Computed values

Calculations on ordered Sn0.6Ge0.1Si0.3 in R3m with LDA (remark: doubtful: the k-mesh, or the interpolation on it, may be too coarse) yield a density of electronic states g(E) within roughly 0.2 eV on either side of the Fermi level of 0.143 states/eV per atom. Calculations on In2AlGaS2Te2 in Pm with vdW-DF3-opt1 (remark: doubtful) yield a me* of 0.19 mₑ. With PBEsol, we obtain for CdZn3SSe3 in Cm (remark: without LO-TO splitting) a highest optical phonon frequency at Γ of 297 cm⁻¹. With PBEsol, we obtain for HfV2C in Cmmm a V/N of 13.2 Å³/atom. Calculations on Li2PtGa in F-43m with HSE06 yield a V/N of 13.6 Å³/atom. In the lab, it shows a volume of 13.97 Å³/atom (diffraction). Calculations on In2AlP2As in P3m1 with r2SCAN+D3(BJ) (remark: doubtful: it includes the strain energy of another functional's geometry) yield an E_form of -0.46 eV/atom. With LDA, we obtain for ZnS in P6_3mc a calculated energy gap of 1.87 eV. Experimentally, ZnS (cubic, F-43m) has a band gap of 3.8 eV (single crystal). Calculations on Li2ZnGeS2Se2 in C2 with PET-OMAD-S (machine-learned potential) yield a V/N of 20.9 Å³/atom. Calculations on MgNbNi2 in P4/mmm with PBEsol yield a softest optical mode frequency at q = 0 (negative if unstable) of 151.5 cm⁻¹. Calculations on ordered HgSe0.2Te0.8 in R3m with r2SCAN+rVV10 yield a V/N of 33.6 Å³/atom. Calculations on Ba3Lu4O9 in R3 with MACE-MPA-0 (machine-learned potential) yield a V/N of 16.4 Å³/atom. Experiment gives it a volume of 16.24 Å³/atom (diffraction). Calculations on Li2ThSnSe4 in P2/m with PET-OMat-S+D3(BJ) (machine-learned potential) yield a G_Hill of 23.27 GPa, a Hill-averaged Young's modulus of 58.97 GPa, a Poisson's ratio (Voigt–Reuss–Hill average) of 0.267, a vL (polycrystal) of 3.508 km/s, a transverse elastic wave velocity in the polycrystal of 1.978 km/s and a Debye temperature derived from elastic moduli of 227.9 K.